Calculated properties

| formula | space group | case | functional | remark | result | expt. |
|---|---|---|---|---|---|---|
| Ba2SrWO6 | C2/m | (3 1 -1) facet | DFT (r2SCAN) | - | surface energy per unit area 0.9 J/m2 | - |
| orthorhombic zinc silicon nitride | - | (2 1 0) facet | r2SCAN+rVV10 | - | surface energy per unit area 2.5 J/m2 | - |
| Zr9TiIn2 | P4/mmm | - | DFT (r2SCAN) | - | elastic shear modulus 49 GPa; elastic modulus 125 GPa | - |
| AcAs | Fm-3m | - | DFT (r2SCAN) | - | density 7.50 g/cc; energy relative to the most stable decomposition products -452 meV per atom; cohesive energy 4.98 eV atom⁻¹ | - |
| Rb2HgSnS4 | C2 | - | a fit to the RPA's screening (on r2SCAN's bands) | - | inverse screening length 1.20 Å⁻¹ | - |
| silicon monotelluride | Pnma | - | r2SCAN+rVV10 | - | density 4.83 g/cc; energy relative to the most stable decomposition products 353 meV per atom; cohesive energy 3.39 eV atom⁻¹; D(EF) 0.02 per eV per atom | - |
| double perovskite La2MgMnO6 | - | - | r2SCAN+U | - | density 6.43 g/cc; energy relative to the most stable decomposition products -77 meV per atom | - |
| Ti4Al5 | I4/mmm | (110) surface | DFT (r2SCAN) | - | surface energy per unit area 1.9 J/m2 | - |
| MgNb2O6 | Pbcn | - | AMSET without the carriers' screening of phonons (r2SCAN's bands fitted to HSE06's, with spin-orbit coupling) | - | Fröhlich scattering fraction for electrons in the impurity-free crystal at 900 K 98 %; AMSET peak σS² along the most favourable axis divided by σS² along the least favourable axis at equal n-type doping and 900 K 15.2; AMSET power factor at 900 K and optimal electron doping along the most favourable axis 1.3 μW/(cm K²); AMSET n-type conductivity at 900 K for n = 10¹⁹ cm⁻³ 0.00 S/cm; electron drift mobility μ computed using AMSET at a carrier density of 10¹⁹ cm⁻³ and 900 K 0.0 cm2/V·s | - |
| Ga4Se3S | P21/m | temperature: 300 | Boltzmann equation in PET-MAD, on a structure that the potential relaxed and DFT didn't | - | relative coherence contribution to the lattice thermal conductivity at room temperature (BTE, machine-learned potential) 0.00 %; four-phonon scattering fraction for heat-carrying phonons at room temperature (BTE, MLIP) 7.0 %; Λ50 at room temperature (phonon BTE, MLIP) 139.7 nm; MLIP lattice thermal conductivity in the a direction at room temperature from the phonon BTE 23.58 W/(m K); phononic thermal conductivity κph parallel to the crystallographic b axis at room temperature from the BTE with a machine learning potential (MLP) 25.38 W/(m K); MLIP-based BTE lattice thermal conductivity along c at room temperature 1.54 W/(m K) | - |
| defect chalcopyrite CdAl2Se4 | I-4 | (102) surface | r2SCAN+rVV10 | - | surface energy per unit area 0.7 J/m2 | - |
| Mn2O(BO3) | P21/c | - | HSE06, on the structure from r2SCAN+U, of the electrons alone, at long wavelengths | - | birefringence 0.195; real part of the refractive index 2.019 | - |
| Co2NiGe2 | Pmma | - | revTPSS | the magnetic order is undecided | largest local moment 0.23 Bohr magnetons; μ_0M_s 0.07 T; absolute DOS spin polarization at EF 16 %; energy gain of the FM state over the most stable alternative spin configuration 2 meV per magnetic atom | - |
| La2TiO5 | Pnma | - | G₀W₀@r2SCAN, with spin-orbit coupling where it matters, at 300 K | - | n-type DOS effective mass md* at the G₀W₀ level 4.88 m_e | - |
| strontium pyroniobate | Cmc21 | - | r2SCANh | - | atomic volume 14 Å^3/atom | volume 13.58 Å³/atom (diffraction) |
| Y2Ni12P7 | P-6 | - | r2SCAN+rVV10 | - | bulk modulus K 191 GPa | - |
| ZnInPS | R3m | - | HSE06+D3 | - | computed VBM–CBM gap 1.8 eV | - |
| Ti4Ni2O | Fd-3m | - | r2SCAN, harmonic | - | highest r2SCAN phonon frequency 480 cm⁻¹; lowest wavenumber of the cell-doubling phonons calculated with r2SCAN (negative if imaginary) 86 cm⁻¹; high-to-low edge ratio of the lowest-lying vibrational band gap at the r2SCAN level (1 if no gap opens) 1.32; volumetric lattice heat capacity CV/V at 298 K from r2SCAN harmonic phonons 2.831 MJ/(m³·K) | - |
| SrCa3La2As2O12 | P1 | - | r2SCANh | - | ε(0) 17 | - |
| Ge2Te3 | R-3m | temperature: 300 | r2SCAN+rVV10 | without scattering by electrons; metallic, and in good metals electrons carry most of the heat; the lattice part leaves out scattering by electrons, so may be too high | lattice thermal conductivity along the most conductive direction at room temperature (dispersion-corrected r2SCAN) 2.5 W/(m K); direction-averaged phonon thermal conductivity of the isotopically pure crystal at room temperature from the Boltzmann transport equation with r2SCAN 1.91 W/(m K); a-axis lattice thermal conductivity at room temperature (r2SCAN, phonon BTE) 2.49 W/(m K); κL along b at room temperature (r2SCAN, phonon BTE) 2.49 W/(m K); c-axis lattice thermal conductivity at room temperature from the Boltzmann transport equation with r2SCAN 0.69 W/(m K) | - |
| Sr2Bi2Te5 | P-3m1 | - | hybrid DFT (HSE06) | - | computed VBM–CBM gap 1.1 eV | - |
| NbCuSi2 | P4/nmm | - | DFT (r2SCAN) | - | atomic volume 14 Å^3/atom | - |
| AlGeO3 | P-31m | - | a thermal average over PBEsol's bands (fitted to HSE06's) | - | m*_cond (electrons, HSE06 bands) 0.438 m_e | - |
| Li2Sn2Se3 | R-3m | - | r2SCAN+rVV10 | - | atomic volume 23 Å^3/atom | - |
| BaPdGe2 | Pmmn | - | phonons alone in r2SCAN, at 300 K | - | r2SCAN electron mean free path at room temperature, including any spin-orbit correction 7.7 nm; phonon contribution to the electrical resistivity at room temperature 29.73 micro-ohm cm | - |
| YAlC | Cmcm | - | optB86b-vdW | - | density 4.37 g/cc; energy relative to the most stable decomposition products -14 meV per atom; D(EF) 0.13 per eV per atom | - |
| LuYO2(O2) | Cm | - | hybrid DFT (HSE06) | - | atomic volume 13 Å^3/atom | - |
| MgZn4Te5 | I-4 | temperature: 300 | Boltzmann equation in the hybrid HSE06 | - | HSE06 lattice thermal conductivity κ_lat at room temperature, averaged over x, y and z 13.95 W/(m K); min. principal κL (300 K, BTE, HSE06) 13.95 W/(m K); lattice thermal conductivity anisotropy ratio κ_max/κ_min at room temperature (BTE, HSE06) 1.00; average phonon linewidth-to-frequency ratio at room temperature from the Boltzmann transport equation with HSE06 1.00 %; relative coherence contribution to the lattice thermal conductivity at room temperature (BTE, HSE06) 0.85 % | - |
| Ba3Mo2O9 | R-3c | - | r2SCAN+rVV10 | - | elastic shear modulus 34 GPa; elastic modulus 90 GPa | - |
| Cd2Ge2As3P | C2 | - | r2SCAN+rVV10 | - | elastic shear modulus 33 GPa; elastic modulus 84 GPa | - |
| CaCdO2 | P4/mmm | - | DFT (r2SCAN) | - | computed VBM–CBM gap 1.0 eV | Cd0.5Ca0.5O (alloy, Fm-3m): optical gap 2.83 eV |
| scheelite-type NaSmMo2O8 | I-4 | temperature: 300 | DFT (r2SCAN) | - | phonon thermal conductivity κph in the direction where it is highest, from the Boltzmann equation with r2SCAN at room temperature 3.01 W/(m K); direction-averaged phonon thermal conductivity of the isotopically pure crystal at room temperature from the Boltzmann transport equation with r2SCAN 2.91 W/(m K); τ_4ph⁻¹/τ_tot⁻¹ for heat-carrying modes (r2SCAN-BTE, T = 300 K) 5.9 %; phonon mean free path at 50% cumulative lattice thermal conductivity at room temperature (BTE, r2SCAN) 16.4 nm; a-axis lattice thermal conductivity at room temperature (r2SCAN, phonon BTE) 3.01 W/(m K); κL along b at room temperature (r2SCAN, phonon BTE) 3.01 W/(m K) | - |